formula	symmetry	case	expt.	theory	remark	result
WMoSe4	R3m	on the lattice of WMoS4	-	r2SCAN+rVV10	-	frequency of the lowest Γ-point optical mode (negative values denote imaginary frequencies) 39.17 cm-1
Cs2AlH5 (cesium aluminum hydride)	P4/mmm	-	-	DFT-r2SCAN	-	electron effective mass m* 0.60 m_e
CaZnAl intermetallic	P4/nmm	-	-	vdW-DF-cx	without LO-TO splitting	highest phonon wavenumber at q = 0 (without LO–TO splitting) 266 cm-1
MgNbVO2F8	Cm	-	-	rVV10	without LO-TO splitting	highest phonon wavenumber at q = 0 (without LO–TO splitting) 1065 cm-1
TiNbC2 (titanium niobium carbide)	R-3m	-	-	DFT-r2SCAN	-	average volume per atom 10.7 Å³ per atom
CdZn2S3 (cadmium zinc sulfide)	Imm2	-	-	DFT-PBEsol	without LO-TO splitting	highest phonon wavenumber at q = 0 (without LO–TO splitting) 327 cm-1
Na2CdGeSe2S2	C2	-	-	DFT (LDA)	doubtful: it includes the strain energy of another functional's geometry	formation energy -0.76 eV per atom
Hf3Te (hafnium telluride)	Pm-3m	-	-	optB88-vdW	doubtful: it includes the strain energy of another functional's geometry	formation energy -0.02 eV per atom
NaGaSiO4	I-4	-	-	DFT-HSE06	-	volumetric mass density 3.200 g/cm³; average nearest-neighbor distance ⟨d_NN⟩ 1.767 angstrom; lattice parameter along the a axis 4.971 angstrom; c 7.763 angstrom; average nearest-neighbor distance at the 4-coordinate Si site 1.630 angstrom
Rb2ZnO2 (rubidium zinc oxide)	I4/mmm	-	Rb2ZnO2 (P21/c): volume 21.15 Å³/atom (diffraction)	SevenNet-0 (machine-learned potential)	-	average volume per atom 24.6 Å³ per atom
BaAu2 intermetallic	P6/mmm	-	-	DFT-PBEsol	-	formation energy -0.68 eV per atom
BeHgMnTe3 (beryllium mercury manganese telluride)	Imm2	-	-	DFT-r2SCAN	not the ground state	harmonic average of the effective mass of holes over crystal directions 0.207 m_e; highest spin magnetic moment among all atomic sites 4.522 μB